Simulation summary

At the DFT-PBEsol level, Zr2BiKO6 [I-42m] shows a mean electron effective mass of 0.47 electron masses.
According to HSE06@PBE, delafossite InAgO2 has a calculated smallest direct gap of 2.463 eV. When it is measured, the smallest direct gap is 3.0 eV (3-layer polytype, powder, diffuse reflectance).
According to vdW-DF2, ZnK2F2Cl2 [I4/mmm] has a calculated band gap of 3.7 eV.
According to DFT-PBE, MoWTaN3 [R3] (+0.75% equibiaxial strain in (0001)) has a lattice constant a of 5.068 Å, a lattice constant c of 8.574 Å, a density of 13.13 g/cm³, a mean distance to the nearest neighbour of 2.203 Å, a shortest distance from N to its first shell of neighbours of 2.199 Å and a longest distance from N to its first shell of neighbours of 2.222 Å.
At the DFT-PBEsol level, WTa [Cmmm] shows a density of states within about 0.2 eV of the Fermi level of 0.712 states/eV per atom and a mean Fermi velocity of 6.610 10⁵ m/s.
At the DFT-HSE06 level, stannite SnZnAg2S4 (shear strain of +1.8% between the [110] and [001] directions) shows a calculated band gap of 1.2 eV.
According to DFT-PBEsol, ordered Si0.5Ge0.5 [P2_1/m] has a mean electron effective mass of 0.26 electron masses.
According to PBE+D3(BJ), In2S2Te [I4/mmm] has a density of states within about 0.2 eV of the Fermi level of 0.798 states/eV per atom.
According to GFN1-xTB (tight binding), ordered Hf0.25Ti0.75O2 [P2/m] (-2.4% equibiaxial strain in (001)) has a volume of 10 Å³ per atom.
At the PBE0 level, BaSrTi2O6 [Cm] (+4.5% biaxial strain in the (001) plane) shows a calculated band gap of 4.7 eV. Experimentally, Ba0.5Sr0.5TiO3 (alloy, Pm-3m) has an optical gap of 3.2 eV (film, spin-coated at 8000 rpm on Si(100), annealed 850 C, reflectance Tauc plot).
At the HSEsol level, Li2Rb2AsBr [R3m] (with the lattice vectors of K2Li2AsBr) shows a calculated smallest direct gap of 0.955 eV.
According to GW (G₀W₀@PBE), MgZnO2 [P4mm] has a calculated band gap of 3.6 eV. Experimentally, MgZnO2 (alloy, P63mc) has a band gap of 4.5 eV (film).
According to r2SCAN+D4, In2Ga2SSe3 [P3m1] (-3% uniaxial strain along [11-20], other dimensions held) (remark: doubtful: it includes the strain energy of another functional's geometry) has an energy relative to the unstrained cell of 6.559 meV/atom.
At the DFT-r2SCAN level, Sn5C3 [P-43m] (remark: doubtful: it includes the strain energy of another functional's geometry) shows a formation energy of 0.9 eV per atom.
According to HSE03, MnFeCr4S8 [F-43m] (remark: not the ground state) has a largest spin moment on one atom of 4.357 μB.
At the DFT-r2SCAN level, FeAg5F8 [R-3m] shows a largest spin moment on one atom of 4.260 μB.